Calculated properties

DFT (r2SCAN) run on FeCoRuGe (P3m1), P3m1 order with 67% unlike pairs finished: volumetric mass density = 9.577 g/cm3, average nearest-neighbor distance = 2.484 angstrom, lattice constant a = 4.136 angstrom, c-axis length = 10.13 angstrom
DFT (r2SCAN) run on SrIrNiBiSb (P4/nmm) finished: volumetric mass density = 10.10 g/cm3, average nearest-neighbor distance = 2.745 angstrom, lattice constant a = 4.541 angstrom, c-axis length = 10.68 angstrom, average of the 4 shortest interatomic distances from the Ir site = 2.687 angstrom
DFT (r2SCAN) run on Au8Zn3 (C2/m) finished: volumetric mass density = 16.10 g/cm3, average nearest-neighbor distance = 2.712 angstrom, b lattice parameter = 3.683 angstrom, lattice angle β of the conventional cell = 105.7 °, average of the 12 shortest interatomic distances from the Zn site = 2.869 angstrom
hybrid DFT (HSE06) run on Cd4S3Se (Pmc21) finished: volumetric mass density = 4.916 g/cm3, average nearest-neighbor distance = 2.563 angstrom, lattice constant a = 8.437 angstrom, b lattice parameter = 7.300 angstrom, c-axis length = 6.854 angstrom
DFT (r2SCAN) run on CdSnAsP (Ama2), C2 order with 58% unlike pairs finished: volumetric mass density = 5.209 g/cm3, average nearest-neighbor distance = 2.570 angstrom, lattice constant a = 8.390 angstrom, b lattice parameter = 8.392 angstrom, c-axis length = 12.21 angstrom
DFT (r2SCAN) run on Au2InSb (P21/m), P21/m order with 40% unlike pairs finished: volumetric mass density = 11.88 g/cm3, average nearest-neighbor distance = 2.777 angstrom
r²SCAN+rVV10 run on Nb4TiSe8Te2 (P3m1) finished: volumetric mass density = 6.263 g/cm3, average nearest-neighbor distance = 2.620 angstrom, lattice constant a = 3.542 angstrom, c-axis length = 31.89 angstrom, average of the 6 shortest interatomic distances from the Nb site = 2.654 angstrom
DFT (PBEsol) run on CrPd2Zn6 (C2/m) finished: volumetric mass density = 8.705 g/cm3, average nearest-neighbor distance = 2.635 angstrom, lattice constant a = 11.25 angstrom, b lattice parameter = 3.838 angstrom, c-axis length = 6.118 angstrom, lattice angle β of the conventional cell = 108.4 °
DFT (PBEsol) run on MoCo2B4 (Immm) finished: volumetric mass density = 7.607 g/cm3, average nearest-neighbor distance = 1.922 angstrom, lattice constant a = 3.004 angstrom, b lattice parameter = 3.027 angstrom, c-axis length = 12.34 angstrom, average of the 7 shortest interatomic distances from the Co site = 2.109 angstrom [experiment: a = 3.013, b = 3.072, c = 12.524 Å (single crystal, 293 K, single-crystal X-ray diffraction, on the paper's own axes)]
DFT (PBEsol) run on UPdSn (P6/mmm) finished: volumetric mass density = 12.85 g/cm3, average nearest-neighbor distance = 2.652 angstrom, lattice constant a = 4.973 angstrom, c-axis length = 5.591 angstrom, shortest Pd–X distance (X any atom) = 2.796 angstrom
DFT (r2SCAN) run on HfCo4Al5 (P4/mmm) finished: volumetric mass density = 7.231 g/cm3, average nearest-neighbor distance = 2.491 angstrom, lattice constant a = 2.841 angstrom, c-axis length = 15.62 angstrom, average of the 12 shortest interatomic distances from the Hf site = 2.914 angstrom
DFT (PBEsol) run on lithium sulfide (Li2S) (Pnma) finished: volumetric mass density = 1.813 g/cm3, average nearest-neighbor distance = 2.411 angstrom, lattice constant a = 6.228 angstrom, b lattice parameter = 3.764 angstrom, shortest Li–X distance (X any atom) = 2.381 angstrom [experiment: Li2S (fluorite, Fm-3m): density = 1.63 g/cm³ (X-ray)]
DFT (r2SCAN) run on Cd5HgSSe5 (P3m1) finished: volumetric mass density = 5.782 g/cm3, average nearest-neighbor distance = 2.631 angstrom, lattice constant a = 4.320 angstrom, c-axis length = 21.14 angstrom, average of the 4 shortest interatomic distances from the Hg site = 2.628 angstrom
r²SCAN+D3(BJ) run on NaNCO (R-3) finished: volumetric mass density = 1.575 g/cm3, average nearest-neighbor distance = 1.486 angstrom, lattice constant a = 15.85 angstrom, c-axis length = 5.672 angstrom, average of the 2 shortest interatomic distances from the Na site = 2.347 angstrom
DFT (PBEsol) run on Cs2CeCl6 (Fm-3m) finished: volumetric mass density = 3.490 g/cm3, average nearest-neighbor distance = 2.854 angstrom, lattice constant a = 10.56 angstrom, average of the 6 shortest interatomic distances from the Ce site = 2.602 angstrom
DFT (r2SCAN) run on LaAlTa2O8 (I-4) finished: volumetric mass density = 7.829 g/cm3, average nearest-neighbor distance = 1.906 angstrom, lattice constant a = 5.064 angstrom, c-axis length = 10.85 angstrom, average of the 8 shortest interatomic distances from the La site = 2.438 angstrom
r²SCAN+D3(BJ) run on Nb2Te9 (C2/c) finished: volumetric mass density = 6.185 g/cm3, average nearest-neighbor distance = 2.769 angstrom, lattice constant a = 11.64 angstrom, b lattice parameter = 13.78 angstrom, c-axis length = 8.966 angstrom, lattice angle β of the conventional cell = 94.85 °
DFT (r2SCAN) run on Y3NbO7 (Cmcm) finished: volumetric mass density = 5.457 g/cm3, average nearest-neighbor distance = 2.086 angstrom, lattice constant a = 10.54 angstrom, b lattice parameter = 7.296 angstrom, c-axis length = 7.463 angstrom, mean distance between the Y site and its first-shell neighbors = 2.341 angstrom
DFT (PBEsol) run on RhCoAl2 (P4/mmm), P4/mmm order with 33% unlike pairs finished: volumetric mass density = 7.329 g/cm3, average nearest-neighbor distance = 2.492 angstrom
HSE06+D3 run on ordered GaSe0.25S0.75 (C2/m), C2/m order with 44% unlike pairs finished: volumetric mass density = 4.133 g/cm3, average nearest-neighbor distance = 2.347 angstrom, lattice constant a = 12.59 angstrom, b lattice parameter = 7.268 angstrom, c-axis length = 8.234 angstrom, lattice angle β of the conventional cell = 104.3 °
rev-vdW-DF2 run on HgSbAs (P3m1) finished: volumetric mass density = 8.275 g/cm3, average nearest-neighbor distance = 2.865 angstrom, lattice constant a = 4.003 angstrom, c-axis length = 5.746 angstrom, shortest Hg–X distance (X any atom) = 3.065 angstrom
DFT (r2SCAN) run on Fr4CuBr3 (Cmmm) finished: volumetric mass density = 4.767 g/cm3, average nearest-neighbor distance = 3.724 angstrom, lattice constant a = 10.60 angstrom, b lattice parameter = 14.92 angstrom, c-axis length = 5.266 angstrom, average of the 6 shortest interatomic distances from the Cu site = 3.736 angstrom
DFT (PBEsol) run on Mo3SiC (Cmcm) finished: volumetric mass density = 8.517 g/cm3, average nearest-neighbor distance = 2.175 angstrom, lattice constant a = 3.146 angstrom, b lattice parameter = 10.23 angstrom, c-axis length = 7.948 angstrom, average of the 2 shortest interatomic distances from the Mo site = 2.108 angstrom
hybrid DFT (HSE06) run on GaTaO4 (P-421m) finished: volumetric mass density = 8.044 g/cm3, average nearest-neighbor distance = 1.950 angstrom